DFT results

Compound  Space group  System  measured  Method  Workfunction [eV]
Ni2PdSe2(100) slab  I4/mmm  -  -  r²SCAN  5.3
Bi3OTe3(21-31) slab  P6_3/m  -  -  r²SCAN+rVV10  3.7
2H-S2Ta(0001) slab  -  -  S2Ta (P63/mmc): work function 5.6 eV  r²SCAN+rVV10  6.1
Sc4CoPt  I422  (100) surface  -  r²SCAN  2.6
Cr5Se8  C2/m  (10-1) surface  -  r²SCAN  5.7
MoTi3V(21-1) slab  P2_1/m  -  -  r²SCAN  4.4
body-centered tetragonal Sn(101) slab  I4/mmm  -  Sn (I41/amd): work function 4.3 eV (clean surface)  r²SCAN  4.0
MgSnY(001) slab  I4/mmm  -  -  r²SCAN  3.2